1. wurtzite InSb in P63mc, +2.4% uniaxial strain along [1-100]: PET-OMat-S (machine-learned potential) (remark: without LO-TO splitting) highest-frequency Γ mode without LO–TO splitting 161 cm-1 [observed: unstrained InSb (zincblende, F-43m): highest zone-centre phonon 179.6 cm⁻¹ (300 K, polarized micro-Raman)]
2. InGa3Al2As6 in P3m1, -1% biaxial strain in the (11-20) plane: r2SCAN+rVV10 electron effective mass m* 0.12 m_0
3. sodium indate in R3̄m, #166: PBEsol D_calc 5.659 g/cc, nearest-neighbor distance averaged over all atoms 2.267 Å, a-axis lattice constant 3.245 Å, length of lattice vector c 16.39 Å, average distance from the In site to its 6 nearest neighbors 2.210 Å [observed: a = 3.235, c = 16.35 Å (CsCl2I type)]
4. Co2 Rh1 Ru1 in Cm, #8, (010)-plane biaxial strain: +2%: PBE computed energy band gap 0.00 eV
5. Ge2 O8 Si1 Zr1 in C2/m, #12: r2SCAN electron effective mass m* 0.42 m_0
6. Cd4 Mg3 Se1 Te6 in Cm, #8: PBEsol atomic volume 32.6 Å³ per atom
7. Hf2HF in P-4m2, at 6 GPa: AM05 DOS near E_F (about ±0.2 eV) 0.480 states/eV per atom, ⟨v_F⟩ 3.364 10⁵ m/s
8. barium aluminum niobate in Fm3̄m, #225: PBEsol compression modulus 174 GPa
9. InAlSb2 in Pmn21: RPBE+D3 orientationally averaged effective hole mass (harmonic average) 0.084 m_0
10. ordered In₀.₂₅Ga₀.₇₅Se₀.₂₅S₀.₇₅ in P3m1, #156: PBE+D3(BJ) (remark: without LO-TO splitting) highest-frequency Γ mode without LO–TO splitting 336 cm-1
11. Pb3 S1 Sn1 Te3 in P4/mmm, #123, (001)-plane biaxial strain: -0.5%: PBEsol atomic volume 30.7 Å³ per atom
12. Li8 O6 Zr1 in R3̄, #148: SCAN orientationally averaged effective hole mass (harmonic average) 1.376 m_0
13. O10 Ta3 V1 in Pm, #6: PBEsol (remark: doubtful) shortest center-to-vertex distance in the Ta coordination polyhedron 1.847 Å
14. ruthenium tetraboride in Pnnm, #58, in the unit cell of FeB₄: LDA computed energy band gap 0.00 eV
15. In2AlGaAs4 in Pm, +2.25% biaxial strain in the (010) plane: PBEsol+D3 E_strained − E_unstrained 9.652 meV atom⁻¹, average in-plane stress (σ_xx + σ_yy)/2 (tensile > 0) 2.611 GPa
16. Al2 In1 P3 in I4̄m2, #119, in the unit cell of InAl₂As₃: LDA compression modulus 50 GPa
17. ordered In₀.₈Al₀.₂P in R3m, #160, (0001)-plane biaxial strain: -2%: PBE E_strained − E_unstrained 9.233 meV atom⁻¹, average in-plane stress (σ_xx + σ_yy)/2 (tensile > 0) -2.916 GPa
18. N6 W5 Zr1 in P3̄1m, #162: PET-OMat-S (machine-learned potential) compression modulus 348 GPa
19. SrS in Fm-3m, on the lattice of SrSe: r2SCAN+D3(BJ) compression modulus 33 GPa [observed: unstrained SrS (Fm-3m): bulk modulus 58 GPa]
20. In1 N3 Sc1 Y1 in P3m1, #156, (101̄0)-plane biaxial strain: +1.6%: PBE0 computed E_g (direct) 3.810 eV
21. Co2 Dy1 Ge1 Sn1 in I4mm, #107: PET-OMat-S (machine-learned potential) atomic volume 17.7 Å³ per atom
22. β-zirconium nitride chloride, under 4.5 GPa: LDA average high-frequency dielectric constant 6.175, mean long-wavelength refractive index 2.485, n_e − n_o -0.386 [observed: ZrNCl (R-3m) at ambient pressure: electronic permittivity 5 (in the basal plane, optical reflectivity)]
23. B3 N2 P1 in P6̄m2, #187: LDA atomic volume 11.0 Å³ per atom
24. ordered Ge₀.₇₅Sn₀.₂₅O₂ in C2/m, #12: SevenNet-l3i5+D3(BJ) (machine-learned potential) formation energy -1.69 eV/atom